Computed values

BiSb$_{3}$S$_{6}$ [P2$_{1}$/m, no. 11] by r2SCAN+rVV10 → ΔE$_{f}$ -0.35 eV per atom
MgK$_{4}$O$_{3}$ [Cc, no. 9] by r2SCAN+rVV10 → ΔE$_{f}$ -1.55 eV per atom
GaAg$_{4}$Pt$_{4}$ [P$\bar{3}$m1, no. 164] by r2SCAN → ΔE$_{f}$ -0.20 eV per atom
SnYLaBaOS [P4/nmm, no. 129] by r2SCAN+rVV10 → ΔE$_{f}$ -2.25 eV per atom
GaCoBaGe$_{2}$ [I4mm, no. 107] by r2SCAN → ΔE$_{f}$ -0.29 eV per atom
Ga$_{3}$Ni$_{4}$Ti [R$\bar{3}$m, no. 166] by r2SCAN → ΔE$_{f}$ -0.44 eV per atom
HfCa$_{2}$O$_{4}$ [Pbca, no. 61] by r2SCAN → ΔE$_{f}$ -3.49 eV per atom
Au$_{2}$Nb [I4/mmm, no. 139] by r2SCAN → ΔE$_{f}$ -0.15 eV per atom
V$_{2}$MgO$_{6}$ [C2/c, no. 15] by r2SCAN → ΔE$_{f}$ -2.68 eV per atom [experiment: V2MgO6 (C2/m): formation enthalpy = -2200.5 kJ/mol, or -2.5341 eV/atom (298 K)]
Pt$_{5}$La$_{3}$CaNaAs$_{5}$ [Cc, no. 9] by r2SCAN → ΔE$_{f}$ -1.21 eV per atom
AlPr3N [Pm-3m, No. 221] by r2SCAN+rVV10 → ΔE$_{f}$ -0.87 eV per atom
CdGeN2 [Pna21] by r2SCAN → ΔE$_{f}$ -0.11 eV per atom
SnS2 [I-42d] by r2SCAN+rVV10 → ΔE$_{f}$ -0.41 eV per atom [experiment: SnS2 (P-3m1): formation enthalpy = -0.529 eV per atom]
W$_{2}$Ta$_{2}$As [I4/mmm, no. 139] by r2SCAN → ΔE$_{f}$ -0.01 eV per atom
SnCd$_{14}$Te$_{16}$ [I$\bar{4}$2m, no. 121] by r2SCAN+rVV10 → ΔE$_{f}$ -0.40 eV per atom
GaPtIr$_{2}$MgGe [Pnma, no. 62] by r2SCAN → ΔE$_{f}$ -0.43 eV per atom